Cs2Zn(N3)4 (Pca21): calculated and measured properties

Volume
- calculated, r²SCAN: 18.36 Å³/atom
- experiment: 18.53 Å³/atom (diffraction)